[HSE06, of the electrons alone, at long wavelengths] ZrSn7O16 in No. 71: birefringence = 0.104, optical refractive index = 1.985
[the Boltzmann equation for a metal (r²SCAN, scaled by Ziman's formula, with PBEsol's spin-orbit correction)] ordered Hf0.25Zr0.75C in No. 221: electron-phonon resistivity at 77 K in the Ziman approximation = 0.92 micro-ohm cm
[r²SCAN] MnNi6As in No. 225: V/N = 11.2 Å³ per atom
[r²SCAN+U] Sr3Fe2O5 in No. 71 (remark: without scattering by spins): BTE-calculated LTC along the a axis at 600 K using r2SCAN+U = 2.26 W/(m K), lattice thermal conductivity along the b axis at 600 K (BTE, r2SCAN+U) = 3.52 W/(m K), κ_ph ∥ c (600 K, BTE, r2SCAN with Hubbard U) = 2.88 W/(m K), largest principal value of the r2SCAN+U BTE lattice thermal conductivity tensor at 600 K = 3.52 W/(m K), average lattice thermal conductivity of the isotopically pure crystal at 600 K (BTE, r2SCAN+U) = 2.89 W/(m K)
[strained cells' stresses (r²SCAN+rVV10)] ordered GaSb0.75As0.25 in No. 215: longitudinal elastic constant supplied to AMSET = 109 GPa
[r²SCAN+rVV10] W2Si(133) in No. 70: electron work function = 4.48 eV
[r²SCAN] NbMn2Ni9 in P4/mmm: V/N = 11.5 Å³ per atom
[r²SCAN] CuNpS2(11-1) in No. 14: surface energy per unit area = 0.55 J m⁻²
[a device simulation on DFT inputs] La2S3 in Pnma, wavelength: 670, thickness: 2000, diameter: 20, bias: 3, gap: HSE06, bands: semilocal, electron mobility: 30 (remark: with an input set by hand): electron mobility in the photodiode = 30.0 cm²/(V s)
[r²SCAN] FePd4(001) in No. 87: electron work function = 4.72 eV
[r²SCAN] Ho3Zr2Sn3 in No. 193: formation energy per atom = -0.75 eV atom⁻¹
[r²SCAN] NbVGeC in No. 164: magnetization M = 0.00 μB/atom
[r²SCAN+U+rVV10] CaMnO3(010) in No. 62 (remark: may be polar): surface energy per unit area = 1.67 J m⁻²
[MPB, on r²SCAN with the gap of HSE06] Sb2Te3 in Pnma (remark: the shortest wavelength that was tried): minimum wavelength for anomalous GVD in a waveguide = 2198 nm
[r²SCAN, of the electrons alone, at long wavelengths] GaS2 in P-1: birefringence = 0.371, optical refractive index = 2.301
[r²SCANh] Na2OsO4 in No. 189: V/N = 11.7 Å³ per atom
[HSE06] β-HfMo2O8 in No. 15: formation energy per atom = -2.36 eV atom⁻¹
[r²SCAN] Ta3Si2 in No. 127: V/N = 15.6 Å³ per atom
[r²SCAN+rVV10, with independent particles] Ag2GeTe2Se in No. 44: film k at 365 nm = 1.21, refractive index n of the film at 365 nm = 2.96
[r²SCAN] SrY2O4(130) in No. 63: surface energy per unit area = 0.95 J m⁻²
[r²SCAN] Sc5Bi4Se in I4/mmm: formation energy per atom = -1.00 eV atom⁻¹
[r²SCAN0] Y3GaO6 in No. 36: high-frequency relative permittivity = 3.50, minimum optical phonon frequency at q = 0 = 97 cm-1, highest Γ-point phonon frequency including LO–TO splitting = 721 cm-1
[r²SCAN+U] Bi2CuO4 in No. 130: V/N = 15.1 Å³ per atom [measured: volume 14.96 Å³/atom (30 K, diffraction)]
[r²SCANh] Ag2HgSiSeS3 in Cm: computed lowest direct bandgap = 1.50 eV, computed band gap in the presence of spin-orbit coupling = 1.29 eV, ρ = 5.57 g/cm³, energy above the convex hull of competing phases = 27 meV/atom
[r²SCAN] Hf4MoIr3 in I4/mmm, (104) surface: surface energy per unit area = 2.46 J m⁻²
[r²SCAN] double perovskite Sr2NdTaO6: shear modulus μ = 69 GPa, E-modulus = 178 GPa
[r²SCAN] ScCu3 in Pmmn: magnetization M = 0.00 μB/atom
[r²SCAN+rVV10] Y5Ge2Te2(100) in No. 64: surface energy per unit area = 0.60 J m⁻²
[r²SCAN+U] clinopyroxene NaCrGe2O6 (remark: the magnetic order is undecided): magnetization M = 0.30 μB/atom
[phonons alone in r²SCAN, at 300 K] Zr3GeN2 in P63/mmc: electron MFP at 300 K (r²SCAN, incl. SOC correction if any) = 4.7 nm, phonon contribution to the electrical resistivity at 300 K = 37.11 micro-ohm cm
[r²SCAN's bands fitted to HSE06's (with spin-orbit coupling)] Ba3SrMo4O16 in P1: E_g used (HSE06+SOC) = 5.47 eV
[Eliashberg theory (on r²SCAN's linear response, with PBEsol's spin-orbit correction)] TaW7 in P4/mmm: linear specific heat coefficient γ_el (r2SCAN, incl. any SOC correction) = 6.91 mJ/(mol K²), r2SCAN superconducting critical temperature from the anisotropic Eliashberg equations with any spin–orbit coupling (SOC) correction applied = 0.0 K, electron-phonon coupling parameter λ_el-ph = 0.18, isotropic Eliashberg T_c (r2SCAN, SOC-corrected where applicable) = 0.0 K, electron–phonon coupling constant times mean square phonon energy (r2SCAN, including any spin–orbit correction) = 74 meV², logarithmically averaged phonon energy ħω_log = 18.8 meV